| Crystal | Symmetry | System | Method | Remark | Result | experiment |
|---|---|---|---|---|---|---|
| Pb2TaTiO6 | Fm-3m | - | GGA-PBE | - | atomic volume 13.1 A^3/atom | - |
| cubic ZnCdSc₄O₈ | F4̄3m | - | LDA | - | average electron effective mass 0.38 m₀ | - |
| trigonal Ge₂Si₃C₃Sn₂ | P3m1 | - | rVV10 | - | atomic volume 17.2 A^3/atom | - |
| rhombohedral YAlO₃ | R3̄c | [0001], [11̄00] shear strain component = +3.38% | GGA-PBE | - | theoretical band gap E_g 4.84 eV | - |
| tetragonal Ba₂ScTaO₆ | P4/mmm | - | HSE06 | - | theoretical minimum direct energy gap 2.641 eV | Ba2ScTaO6 (Fm-3m): band gap 4.66 eV (powder, diffuse reflectance) |
| 4H-Ge | P63/mmc | +3.38% shear strain between [1-100] and [0001] | GGA-PBEsol | - | E(ε) − E(0) 3.089 meV/atom; tangential stress 1.302 GPa | - |
| In5P2As2Sb | I-4m2 | - | LDA | - | theoretical band gap E_g 0.00 eV | - |
| Co2PtNiSi4 | Pm | - | MACE-MPA-0 (machine-learned potential) | - | ΔH_f -0.58 eV per atom | - |
| LaLuAl2O6 | Imm2 | -1% biaxial strain in the (100) plane | GGA-PBEsol | - | theoretical band gap E_g 4.34 eV | - |
| Eu6Pd6P17 | I-43m | - | PBE+U | - | magnetization M 1.41 μ_B/atom | - |
| orthorhombic HfTiO₂S₂ | Cmmm | external pressure of 16 GPa | PET-OMat-S (machine-learned potential) | - | atomic volume 14.3 A^3/atom | - |
| monoclinic SnGeS₂Te₂ | Pm | external pressure of 1.5 GPa | PBE+D3(BJ) | - | longest S–neighbour distance in the first coordination sphere 2.591 Å; volumetric change -5.670 % | - |
| monoclinic Ag₃AlGa₂S₃Se₃ | Cm | - | r2SCAN+D3(BJ) | - | ΔH_f -0.30 eV per atom | - |
| monoclinic ReFeB₈ | C2/m | - | GGA-PBE | - | mean distance between the rhenium site and the 12 closest atoms 2.249 Å | - |
| rock-salt CoO | Fm-3m | - | PET-OMat-S (machine-learned potential) | not the ground state | shear modulus (VRH average) 68.99 GPa; Young's modulus (Voigt–Reuss–Hill average) 181.3 GPa; elastic stiffness constant C11 259.2 GPa; elastic stiffness constant C12 114.6 GPa; elastic stiffness constant C44 66.86 GPa; Poisson's ratio from the Hill-averaged bulk and shear moduli 0.314 | shear modulus 70 GPa, Young's modulus 170 GPa (before the drop near the Néel temperature), C11 261.23 GPa (single crystal, 298 K), C12 144 GPa, C44 83 GPa (single crystal, 298 K), Poisson's ratio 0.332 (cubic, 293 K, polycrystal average from single-crystal data) |
| tetragonal PbSn₄S₅ | I4/mmm | - | PET-OMAD-S (machine-learned potential) | - | ΔH_f -0.48 eV per atom | - |